Computed values

SnPbMg2Li4 (R-3m, rhombohedral) / r2SCAN meta-GGA / volume 19.0 Å³/atom
Ni3Pd3GeSi2 (P-6, hexagonal), under 12 GPa pressure / DFT (PBEsol) / density of states within about 0.2 eV of the Fermi level 0.228 states/eV per atom
ZrSrO2I2 (P4mm, tetragonal) / GW (G₀W₀@PBE) / theoretical band gap 2.79 eV
V3Sb2O8 (P21/c, monoclinic) / PBE+U / magnetic moment 0.39 μB/atom
scheelite-type TcAgO4, +2% strain applied along the [001] axis / optB88-vdW / hole mass (harmonic mean over directions) 2.142 m_e
BiCu2Ag (F-43m, cubic) / PET-OMat-S (machine-learned potential) / volume 18.2 Å³/atom
ordered Hf0.5Zr0.5Nb2 (F-43m, cubic) / PET-OMat-S (machine-learned potential) / longitudinal speed of sound in a polycrystal 4.321 km/s / transverse speed of sound in a polycrystal 1.518 km/s / elastic Debye temperature 188.7 K
TiNbCo2 (Pmm2) / DFT (PBEsol) / density of states within about 0.2 eV of the Fermi level 0.952 states/eV per atom / mean Fermi velocity 2.547 10⁵ m/s
Sn4GeS3Te2 (R3m, rhombohedral) / RPBE (remark: doubtful: the gap is so narrow that the bands may be crossed or inverted) / theoretical smallest direct gap 0.225 eV
Ca4Ga2Mn2O11 (P4/mmm) / PET-OMat-S (machine-learned potential) (remark: not the ground state) / volume 11.7 Å³/atom
Hf2CaBaO6 (Pmm2, orthorhombic), under 4 GPa pressure / DFT (PBEsol) / volume 13.8 Å³/atom
ordered Sn0.25Si0.75 (P-4m2, tetragonal), +2.25% axial strain along [110] at fixed cross-section / PET-OMat-S (machine-learned potential) / energy relative to the unstrained cell 4.186 meV/atom / uniaxial stress, positive in tension 2.485 GPa
cubic diamond (C), -1.5% equibiaxial strain in (001), other strain components zero / DFT (PBE) / static dielectric constant 5.8 [expt.: unstrained C (diamond, Fd-3m): static permittivity 5.5]
BiHgTl2F6 (Fm-3m, cubic) / DFT (PBEsol) / density 7.536 g/cm³ / mean distance to the nearest neighbour 2.474 Å / lattice constant a 9.367 Å / mean distance from the Tl site to its 12 nearest neighbours 3.313 Å
GeSiN2O (Cc, monoclinic), (010) biaxial strain, ε = +3% / SCAN / theoretical band gap 3.73 eV
ReMoTe4 (C2/m, monoclinic), -2.4% strain applied along the [010] axis / rev-vdW-DF2 (remark: doubtful) / energy relative to the unstrained cell 3.669 meV/atom
Zn3Sn5O8 (P4mm) / MACE-MPA-0+D3(BJ) (machine-learned potential) / formation energy -1.36 eV/atom
Mo2W2TaC5 (P3m1, trigonal), under +4.5% shear between [1-100] and [0001] / DFT (PBE) / density of states within about 0.2 eV of the Fermi level 0.290 states/eV per atom / energy relative to the unstrained cell 15.74 meV/atom / shear stress 10.33 GPa
zinc blende CdS (F-43m, cubic), +3% strain applied along the [001] axis / PBEsol+D3(BJ) / volume 24.3 Å³/atom [expt.: unstrained CdS (F-43m): volume 24.81 Å³/atom (diffraction)]
rutile-type IrO2 / RPBE / lowest optical phonon at the zone centre (negative if imaginary) 169.6 cm⁻¹
In2Sc2GaN5 (R3m, rhombohedral) / PET-OMAD-S+D3(BJ) (machine-learned potential) (remark: without LO-TO splitting) / highest zone-center phonon 638 cm-1
alpha-quartz SiO2, (0001) biaxial strain, ε = -1.2% / Tersoff (force field) / energy relative to the unstrained cell 1.302 meV/atom / mean in-plane stress, positive in tension -1.272 GPa
SnHfS4 (C2/m, monoclinic), cell parameters taken from TiSnS4 / PBE+D3(BJ) / density of states within about 0.4 eV of the Fermi level 0.098 states/eV per atom
rock salt ScS (Fm-3m, cubic), (001) biaxial strain, ε = +1% / SCAN / volume 18.0 Å³/atom [expt.: unstrained ScS (Fm-3m): volume 17.23 Å³/atom (diffraction)]
ordered AgSn0.5Si0.5 (Pmn21, orthorhombic) / r2SCAN meta-GGA / density of states within about 0.2 eV of the Fermi level 0.365 states/eV per atom
AlB3N3P (Imm2, orthorhombic) / rev-vdW-DF2 / volume 11.4 Å³/atom
Ni3Co (Cmmm, orthorhombic), (001) biaxial strain, ε = +1% / DFT (PBEsol) / magnetic moment 0.91 μB/atom [expt.: unstrained Co0.25Ni0.75 (alloy, fcc, Fm-3m): saturation moment per atom 0.876 μB (298 K)]
AlInPAs (Pmm2, orthorhombic), (001) biaxial strain, ε = -1.5% / DFT (PBEsol) / volume 23.7 Å³/atom
In3GaAs2Bi2 (P-4m2, tetragonal) / PBEsol+D3 / formation energy -0.05 eV/atom
ordered Si0.5Sn0.5 (R-3m, rhombohedral) / GFN1-xTB (tight binding) / lowest optical phonon at the zone centre (negative if imaginary) 37.33 cm⁻¹
ordered Sn0.5Si0.5C (P-4m2, tetragonal), cell parameters taken from GeSiC2 / MACE-MPA-0 (machine-learned potential) / lowest optical phonon at the zone centre (negative if imaginary) 200.3 cm⁻¹
hcp Os / DFT-LDA / volume 13.7 Å³/atom [expt.: volume 13.99 Å³/atom (diffraction)]